Computed values

rhombohedral Ca2PBr (space group R-3m) | PET-OMat-S (machine-learned potential) | V/N 27.5 Å³ per atom
cubic molybdenum (space group Im-3m), P = 2.5 GPa | GGA-PBEsol | V/N 15.2 Å³ per atom [lab value: Mo (Im-3m) at ambient pressure: volume 15.59 Å³/atom (diffraction)]
rock-salt LaS (space group Fm-3m) | r²SCAN | V/N 25.5 Å³ per atom [lab value: volume 25.08 Å³/atom (diffraction)]
trigonal titanium molybdenum aluminum nitride Ti3MoAl2N2 (space group P3m1) | GGA-PBEsol | V/N 12.8 Å³ per atom
layered lithium cobalt dioxide (space group R-3m), under biaxial strain of -0.75% in the (0001) plane | RPBE | V/N 8.4 Å³ per atom [lab value: unstrained LiCoO2 (R-3m): volume 8.04 Å³/atom (298 K, diffraction)]
antifluorite dirubidium selenide (space group Fm-3m), under biaxial strain of +1.2% in the (001) plane | GGA-PBE | V/N 45.2 Å³ per atom [lab value: unstrained Rb2Se (Fm-3m): volume 42.97 Å³/atom (diffraction)]
C15 ZrMo2 (space group Fd-3m), under biaxial strain of +2.4% in the (001) plane | PET-OMat-S (machine-learned potential) | V/N 18.7 Å³ per atom [lab value: unstrained ZrMo2 (Fd-3m): volume 18.20 Å³/atom (diffraction)]
ZnO (space group F-43m), +1.2% uniaxial strain along [110] | LDA | V/N 11.5 Å³ per atom [lab value: unstrained ZnO (P63mc): volume 11.90 Å³/atom (293 K, diffraction)]